Computed values

WC run on Pt5Cu [P-6m2] finished: density of states within about 0.2 eV of the Fermi energy = 1.321 states/eV per atom
r2SCAN meta-GGA run on NbTe [P63/mmc], +2% biaxial strain in the (11-20) plane, other dimensions held finished: calculated E_gap = 0.00 eV
r2SCAN meta-GGA run on VMnCoPd [Pmmm] (remark: doubtful) finished: bulk elastic modulus = 142 GPa
PET-OMat-S (machine-learned potential) run on HfTi2C [Cmmm] finished: mean atomic volume = 15.8 Å³/atom
HSE06 hybrid DFT run on rock-salt YSe [Fm-3m], -1.6% [001] uniaxial strain finished: mean atomic volume = 23.3 Å³/atom; vs lab value: unstrained YSe (Fm-3m): volume = 23.76 Å³/atom (diffraction)
PBEsol+U run on ZnH12TeO9 [R3], at 3 GPa finished: calculated Eg^dir = 4.530 eV
MACE-MPA-0 (machine-learned potential) run on Bi3AlO [Pm-3m] finished: polycrystalline longitudinal sound velocity = 3.162 km/s, speed of sound (shear waves, polycrystal) = 1.028 km/s, ΘD (elastic) = 117.6 K
r2SCAN meta-GGA run on ordered Hf0.5Zr0.5O2 [P2_1/c] finished: shortest distance between zirconium and a neighbouring atom = 2.099 Å
PBEsol+SOC run on Nb3Co2RuSi3 [P3m1] finished: density of states within about 0.2 eV of the Fermi energy = 0.706 states/eV per atom
HSE06 hybrid DFT run on LaBi2O4Cl [P4/mmm], lattice parameters set to TmBi2O4Cl values finished: calculated E_gap = 2.32 eV; vs lab value: unstrained LaBi2O4Cl (P21/c): band gap = 2.79 eV (powder, optical absorption edge)
TASK run on MgSiS3 [C2/c] finished: calculated Eg^dir = 3.523 eV
HSE03 run on Ta6PdPt [Pm-3] finished: calculated E_gap = 0.00 eV
DFT (PBEsol) run on YCuF6 [R-3m] (remark: doubtful) finished: maximum spin magnetic moment on a single atom = 1.065 μ_B
r2SCAN meta-GGA run on AgCuCdSiTe4 [I-4] finished: me* = 0.08 m_e
SOGGA run on LaIn2BiSe4 [P2/m], +2.4% (010) biaxial strain finished: reflectivity at 589 nm = 48.45 %, refractive index at a wavelength of 193 nm = 0.882, imaginary refractive index (193 nm) = 1.853
AM05 run on R-Nb2O5, +1.5% (100) biaxial strain finished: mh* (harmonic average over directions) = 2.030 m_e, strain energy = 3.948 meV per atom, ⟨σ∥⟩ (tension positive) = 3.135 GPa
PBEsol+SOC run on HoSe [I4/mmm], +2% uniaxial strain along [100] finished: net magnetic moment μ = 0.00 μB per atom
HSE06 hybrid DFT run on Sc2CoRh3Sn2 [Fmmm], -1.5% [100] uniaxial strain finished: calculated E_gap = 0.00 eV
SevenNet-l3i5 (machine-learned potential) run on Ca2Ti2O5 [P4/mmm] finished: mean atomic volume = 12.3 Å³/atom
r2SCAN meta-GGA run on AlB2-type CrB2, -1.5% (0001) biaxial strain (remark: doubtful) finished: lowest zone-centre optic mode frequency (negative when imaginary) = 437.6 1/cm
rVV10 run on C10H10Cl2HgN6O2 [P-1] (remark: doubtful) finished: mh* (harmonic average over directions) = 1.731 m_e
MGGAC run on RbAuF6 [R-3] (remark: doubtful) finished: me* = 5.10 m_e
DFT-LDA run on ordered In0.875Ga0.125Sb [P-4m2], +0.8% [110] uniaxial strain finished: strain energy = 0.240 meV per atom, tension-positive uniaxial stress = 0.311 GPa
r2SCAN meta-GGA run on Ni2Ag2Cu3Al3 [Cm] finished: density of states within about 0.2 eV of the Fermi energy = 0.372 states/eV per atom
HSE06 hybrid DFT run on TiRh2Al5 [Cm], on the lattice of TiNi2Al5 finished: density of states within about 0.2 eV of the Fermi energy = 0.383 states/eV per atom
r2SCAN-L run on MgY2Ag [P4mm] finished: density of states within about 0.4 eV of the Fermi energy = 1.040 states/eV per atom
r2SCAN+D3(BJ) run on Ti2AsPSe8 [C2/m] finished: unit-cell parameter a = 12.06 Å, cell length b = 6.949 Å, lattice parameter c = 8.711 Å, density = 5.165 g/cc, avg. NN distance rNN = 2.516 Å, ∠(a, c) of the conventional cell = 132.8 °
GW (G0W0 from r2SCAN) run on ZnIn2GeO6 [R3], uniaxially strained by -2.4% along [0001], zero transverse strain finished: calculated Eg^dir = 3.641 eV
PET-MAD-S 1.6 (machine-learned potential) run on LiScRhPt [F-43m] finished: polycrystalline longitudinal sound velocity = 4.315 km/s, speed of sound (shear waves, polycrystal) = 2.178 km/s, ΘD (elastic) = 295.7 K
DFT-LDA run on 4H-SiC [P63mc], +2.4% shear strain between [1-100] and [0001] finished: mh* (harmonic average over directions) = 0.662 m_e; vs lab value: unstrained SiC (4H, P63mc): hole mass = 1 m_e (density-of-states)
r2SCAN meta-GGA run on CdGaSbS [R3m], -1.5% (11-20) biaxial strain finished: strain energy = 4.576 meV per atom, ⟨σ∥⟩ (tension positive) = -1.670 GPa
PET-OMat-S (machine-learned potential) run on MgGe6 [Cmcm] finished: bulk elastic modulus = 47 GPa